Simulation summary

ordered Rb₀.₅K₀.₅CaAs [P4mm] by HSE06 → atomic volume 34.5 Å3/atom
LaBiO₂I₂ [P4mm] by DD-r²SCANH → calculated Eg (direct) 3.248 eV
YNbN₂ [R3̄m] by PET-OMAD-S (machine-learned potential) → Voigt–Reuss–Hill shear modulus 141.5 GPa, VRH-averaged elastic modulus E 351.9 GPa, single-crystal elastic constant C11 399.1 GPa, single-crystal elastic constant C12 120.3 GPa, single-crystal elastic constant C13 157.5 GPa, single-crystal elastic constant C33 392.1 GPa
La₂Cr₂O₃Te₂ [I4/mmm] by HSE06 (remark: not the ground state) → formation energy from the elements -2.25 eV per atom
ZrTa₂Ga₄ [I4/mmm] by MACE-MPA-0 (machine-learned potential) → Voigt–Reuss–Hill shear modulus 66.89 GPa, VRH-averaged elastic modulus E 173.6 GPa, single-crystal elastic constant C11 228.4 GPa, single-crystal elastic constant C12 120.3 GPa, single-crystal elastic constant C13 84.59 GPa, single-crystal elastic constant C33 250.3 GPa
davemaoite (calcium metasilicate) [Pm3̄m] by rigid-ion Morse (force field) → lowest zone-center optical phonon frequency (negative if imaginary) 240.8 cm-1
CsIrTe₂ [R3̄m] by PBEsol → electron effective mass m* 0.21 mₑ
Ga₃AlSbN₃ [Pm] by MACE-MPA-0 (machine-learned potential) → lowest zone-center optical phonon frequency (negative if imaginary) 65.85 cm-1
SrNbNO₂ [P4mm], lattice fixed to that of BaNbNO₂ by r2SCAN → calculated band gap Eg 1.80 eV [experiment: unstrained SrNbNO2 (alloy, I4/mcm): band gap = 1.9 eV (optical absorption edge)]
Mg2Pd3Sn [P-3m1] by PBEsol (remark: without LO-TO splitting) → maximum zone-center phonon frequency (no LO-TO splitting) 270 cm-1
HgSnZn₂Te₄ [C2/m] by r2SCAN → lowest zone-center optical phonon frequency (negative if imaginary) 14.05 cm-1
Nb₄Cu₃ [P6/mmm] by PBEsol → electronic DOS in a window of about ±0.2 eV centered on the Fermi energy 0.912 states/eV per atom, Voigt–Reuss–Hill shear modulus 74.82 GPa, VRH-averaged elastic modulus E 198.1 GPa, single-crystal elastic constant C11 284.2 GPa, single-crystal elastic constant C12 167.6 GPa, single-crystal elastic constant C13 102.7 GPa
LiS₈ [P1̄], under 3 GPa pressure by rVV10 → electronic DOS in a window of about ±0.2 eV centered on the Fermi energy 0.254 states/eV per atom
NbAu [P4/mmm] by r2SCAN → atomic volume 17.4 Å3/atom
Cs2KAlH6 [Fm-3m] by MS2 → hole effective mass (harmonic mean over directions) 7.616 mₑ
ZnAl2GeN4 [Pm] by HSE06 → ρ 4.723 g/cm^3, mean NN distance 1.864 Å, a-axis length 5.084 Å, b-axis lattice constant 3.117 Å, lattice parameter c 5.503 Å, ∠(a, c) of the conventional cell 90.04 °